First-principles data

monoclinic SnCrMgLaO6 (space group Pc, #7) / DFT-HSE06 / max abs(m) in Cr atomic spheres 2.43 μB
trigonal barium cadmium rhenium oxide Ba3CdRe2O9 (space group P-3m1, #164) / DFT-HSE06 / max abs(m) in Re atomic spheres 0.79 μB / max abs(m) in O atomic spheres 0.11 μB
triclinic CuFe2As2O10H2 (space group P-1, #2) / DFT-HSE06 / max abs(m) in Fe atomic spheres 4.00 μB / max abs(m) in Cu atomic spheres 0.77 μB / max abs(m) in O atomic spheres 0.11 μB
K2SrOsO5 (space group Immm) / DFT-HSE06 / max abs(m) in Os atomic spheres 0.84 μB
CsVI3 (space group P63/mmc) / DFT-HSE06 / max abs(m) in V atomic spheres 2.67 μB [experiment: ordered moment = 1.64 μB (for V, neutron diffraction)]
triclinic AgBrF3 (space group P1, #1) / DFT-HSE06 / max abs(m) in Ag atomic spheres 0.48 μB
monoclinic Al6MnSi4O19 (space group P2_1/m, #11) / DFT-HSE06 / max abs(m) in Mn atomic spheres 2.60 μB
trigonal iron platinum gallium oxide FePtGaO6 (space group P-31c, #163) / DFT-HSE06 / max abs(m) in Fe atomic spheres 4.04 μB / max abs(m) in O atomic spheres 0.41 μB / max abs(m) in Pt atomic spheres 0.35 μB
Ca3YV4O12 (space group Pm) / DFT-HSE06 / max abs(m) in V atomic spheres 1.02 μB
V(CO3)2 (space group P-1) / DFT-HSE06 / max abs(m) in V atomic spheres 0.81 μB
monoclinic Rb2MnSO4F3 (space group P2_1/c, #14) / DFT-HSE06 / max abs(m) in Mn atomic spheres 3.27 μB
NiRhF6 (space group Fm-3m) / DFT-HSE06 / max abs(m) in Ni atomic spheres 1.76 μB / max abs(m) in Rh atomic spheres 0.66 μB
orthorhombic AlFeCu2Sr2O7 (space group Ima2, #46) / DFT-HSE06 / max abs(m) in Fe atomic spheres 3.75 μB / max abs(m) in Cu atomic spheres 0.70 μB / max abs(m) in O atomic spheres 0.17 μB
monoclinic MgMn2P2O8 (space group C2/c, #15) / DFT-HSE06 / max abs(m) in Mn atomic spheres 4.22 μB
triclinic CoOs(NH3)6(SCN)6 (space group P-1, #2) / DFT-HSE06 / max abs(m) in Os atomic spheres 0.58 μB
rhombohedral CsVS2O8 (space group R-3, #148) / DFT-HSE06 / max abs(m) in V atomic spheres 1.58 μB